r²SCAN gives the (010) surface of GeSe2O6 (P21/c) (7.0 Å film) an ionization potential (IP) of 7.8 eV. GGA-PBE gives the (11-20) surface of ordered ZnS0.5Se0.5 (R3m) (7.8 Å film) an ionization potential (IP) of 5.8 eV. PBE+D3(BJ) gives a sheet of InGa3Se4 (Cm) (1 layer) (remark: doubtful) an ionization potential (IP) of 5.9 eV. Experiment gives SnO2 (rutile, P42/mnm) an ionisation energy of 8.5 eV. HSE06@PBE predicts that the (001) surface of rutile SnO2 (P4_2/mnm) (9.6 Å film) has an ionization potential (IP) of 8.0 eV. HSE06@PBE predicts that the (11-20) surface of wurtzite SnC (P63mc) (5.3 Å film, hydrogen-capped) has an ionization potential (IP) of 5.5 eV. GGA-PBEsol predicts that a nanosheet of Hf3SnSe2S6 has an ionization potential (IP) of 6.2 eV. HSE06 gives a nanosheet of BN (P-6m2) (4 layers) (remark: doubtful) an ionization potential (IP) of 6.6 eV. HSE06 predicts that a sheet of GeBi2Te4 (R-3m) (1 layer) has an ionization potential (IP) of 5.5 eV. Experiment gives NiO (Fm-3m) an ionisation energy of 5.4 eV. r²SCAN gives the (001) surface of NiO (Fm-3m) (4.1 Å film) (remark: not the ground state) an ionization potential (IP) of 3.8 eV. HSE06@PBE predicts that the (110) surface of KNaGeF6 (F-43m) (11.7 Å film) has an ionization potential (IP) of 10.2 eV. rSCAN predicts that the (0001) surface of 4H-Ge (P63/mmc) (20.0 Å film, hydrogen-capped) has an ionization potential (IP) of 4.4 eV. GGA-PBE gives the (010) surface of Ge2BiSbTe5 (Cm) (6.1 Å film) an ionization potential (IP) of 4.5 eV. HSE06@PBE predicts that the (100) surface of MgSiO3 (C2/m) (20.8 Å film) has an ionization potential (IP) of 8.0 eV. HSE06@PBE gives the (0001) surface of beta-Ge3N4 (P63/m) (6.2 Å film) an ionization potential (IP) of 7.0 eV. Measurements on PbS (Fm-3m) find an ionisation energy of 5 eV (photoemission threshold). HSE06 gives the (001) surface of rock-salt PbS (Fm-3m) (5.9 Å film) an ionization potential (IP) of 4.6 eV. PBE0@PBE predicts that a nanosheet of Bi3SbSe3Te3 (Pm) (1 layer) (remark: doubtful) has an ionization potential (IP) of 6.3 eV. GGA-PBEsol predicts that the (001) surface of rock-salt SnTe (15.7 Å film) (remark: doubtful: the k-points may have missed a band edge, or a crossing of bands) has an ionization potential (IP) of 4.1 eV. HSE06@PBE gives a (100)-oriented film of RbGaF4 (about 7 Å thick (on the ordered crystal's own axes), with H for the outermost F) an ionization potential (IP) of 8.5 eV. Experiment gives InSb (F-43m) an ionisation energy of 4.77 eV (photothreshold). LDA predicts that the (11-20) surface of wurtzite InSb (P63mc) (6.9 Å film) has an ionization potential (IP) of 5.0 eV. GGA-PBEsol gives the (001) surface of ordered Ge0.5Si0.5O2 (C2) (12.7 Å film) an ionization potential (IP) of 8.1 eV. GGA-PBEsol gives the (010) surface of HfO2 (Pca2_1) (10.0 Å film) an ionization potential (IP) of 7.1 eV. GGA-PBE gives the (010) surface of wolframite-type InVO4 (17.2 Å film) an ionization potential (IP) of 6.8 eV. GGA-PBE gives the (100) surface of ordered Hf0.5Ti0.5O2 (I-4m2) (3.9 Å film) an ionization potential (IP) of 7.2 eV. Measurements on the (110) surface of GaSb (F-43m) find an ionisation energy of 4.79 eV (single crystal, (110) face, 1x1 surface). LDA gives the (110) surface of zinc-blende GaSb (F-43m) (8.6 Å film) an ionization potential (IP) of 4.7 eV.